DFT results

Q: What does B3LYP give for tetragonal Cs2Ag2TiS4 [P42/mcm]?
A: The calculated least direct gap is 3.36 eV.

Q: What does DD-r2SCANH with spin-orbit coupling give for SbTeI [C2/m] (on the r2SCAN+rVV10 structure)?
A: The calculated least direct gap is 1.46 eV.

Task: estimate the r2SCANh result for NaCl-type lithium bromide.
Answer: calculated least direct gap 6.49 eV
As measured, LiBr (Fm-3m) has a band gap of 7.6 eV.

Q: What does PBE+D3 give for orthorhombic Ba2InSbSe5 [Cmc21]?
A: The calculated least direct gap is 1.22 eV.

Task: estimate the PBE0 result for NdN [Fm-3m] (remark: 4f levels left out).
Answer: calculated least direct gap 1.30 eV

Q: What does optB88-vdW give for BeSO4 [I-4]?
A: The calculated least direct gap is 7.23 eV.

Q: What does CAM-B3LYP give for rhombohedral cadmium dichloride (CdCl2) [R-3m] (geometry from r2SCAN plus rVV10 nonlocal correlation)?
A: The calculated least direct gap is 8.01 eV.
Experiment gives it a band gap of 6.4 eV (single crystal, near-normal-incidence reflectance).

Q: What does HSE06 with spin-orbit coupling give for monoclinic Sr2CaWO6 (with r2SCAN cell and atomic positions)?
A: The calculated least direct gap is 4.65 eV.
Experimentally, it has a band gap of 3.6 eV (powder, diffuse reflectance).

Q: What does RPBE give for monoclinic Tl2SnS3 [C2/m]?
A: The calculated least direct gap is 1.38 eV.
Experiment gives it a band gap of 1.44 eV (monoclinic).

Q: What does TASK give for Zn2Mo3O8 [P63mc] (on the r2SCAN+U structure)?
A: The calculated least direct gap is 2.08 eV.
In experiments on it, the smallest direct gap is 1.9 eV (single crystal, photoelectrochemical photocurrent spectrum).

Q: What does r2SCANh give for antifluorite disodium telluride (geometry from r2SCAN plus rVV10 nonlocal correlation)?
A: The calculated least direct gap is 3.18 eV.

Q: What does r2SCAN give for LiClO4 [Pnma]?
A: The calculated least direct gap is 7.04 eV.

Task: estimate the HISS result for 2-manganese tetraphosphide (with r2SCAN cell and atomic positions).
Answer: calculated least direct gap 2.24 eV
In the lab, MnP4 (monoclinic 8-layer (8L), C2/c) shows a band gap of 0.28 eV (single crystal, thermal gap, twice the resistivity activation energy, resistivity vs temperature).

Q: What does vdW-DF-cx give for orthorhombic lithium iron(II) phosphate (LiFePO4) [Pnma]?
A: The calculated least direct gap is 0.40 eV.

Q: What does B3LYP give for BiTeCl [P63mc] (on the r2SCAN+rVV10 structure)?
A: The calculated least direct gap is 2.22 eV.
Experimentally, it has a band gap of 0.7 eV (polar hexagonal layered, optical spectroscopy).

Task: estimate the HISS result for RhSb3 [Im-3] (on the r2SCAN structure).
Answer: calculated least direct gap 0.34 eV

Task: estimate the r2SCAN0 result for orthorhombic tritantalum pentanitride (with r2SCAN cell and atomic positions).
Answer: calculated least direct gap 3.41 eV

Q: What does G0W0@r2SCAN give for orthorhombic terbium scandate (TbScO3) [Pnma] (with r2SCAN cell and atomic positions) (remark: 4f levels left out)?
A: The calculated least direct gap is 7.16 eV.
Measurements on TbScO3 (Pnma) find an optical gap of 5.61 eV (extrapolated as a direct edge, at an unstated temperature, by spectroscopic ellipsometry, on a film).

Q: What does GLLB-SC give for monoclinic diphosphorus pentaselenide (P2Se5) [P21/c] (geometry from r2SCAN plus rVV10 nonlocal correlation)?
A: The calculated least direct gap is 2.13 eV.

Q: What does HSE06+D3 give for orthorhombic dineodymium tritelluride (Nd2Te3) [Pnma] (remark: 4f levels left out)?
A: The calculated least direct gap is 0.19 eV.
In experiments on Nd2Te3 (Th3P4 type, I-43d), the band gap is 0.6 eV.

Task: estimate the LC-ωPBE result for ilmenite-type magnesium titanium trioxide (with r2SCAN cell and atomic positions).
Answer: calculated least direct gap 10.88 eV
Experimentally, it has a band gap of 3.7 eV (298 K).

Q: What does G0W0@PBE give for TlInP2Se6 [P-1] (on the r2SCAN+rVV10 structure)?
A: The calculated least direct gap is 2.43 eV.

Q: What does G0W0@r2SCAN, plus r2SCAN's shift by spin-orbit coupling give for Pb2Nb2O3(SeO3)4 [C2/c] (on the r2SCAN structure)?
A: The calculated least direct gap is 4.62 eV.

Task: estimate the LAK result for KAl3(SO4)2(OH)6 [R-3m].
Answer: calculated least direct gap 6.98 eV

Task: estimate the r2SCAN+rVV10 result for trigonal CaMg2Bi2 [P-3m1].
Answer: calculated least direct gap 1.15 eV

Q: What does vdW-DF2 give for tetragonal lanthanum oxide bromide (LaOBr) [P4/nmm]?
A: The calculated least direct gap is 3.66 eV.
When it is measured, the band gap is 5.35 eV (powder, diffuse reflectance).

Task: estimate the PBE0 result for pyrochlore ytterbium dititanate.
Answer: calculated least direct gap 4.96 eV

Q: What does LDA give for cubic aluminium antimonide (AlSb) [F-43m]?
A: The calculated least direct gap is 1.54 eV.
Measurements on it find a smallest direct gap of 2.21 eV (298 K).

Q: What does HSE06 give for monoclinic NaAsS2 [P21/c] (with r2SCAN cell and atomic positions)?
A: The calculated least direct gap is 2.02 eV.
Experiment gives NaAsS2 (P21/c) a band gap of 2.23 eV.

Q: What does mTASK give for monoclinic Tl2BiP2S7 [C2/c] (geometry from r2SCAN plus rVV10 nonlocal correlation)?
A: The calculated least direct gap is 3.22 eV.

Q: What does PBE give for orthorhombic BaY2ZnO5 [Pnma]?
A: The calculated least direct gap is 3.16 eV.

Task: estimate the LAK result for monoclinic Ba2CuTeO6 [C2/m].
Answer: calculated least direct gap 1.56 eV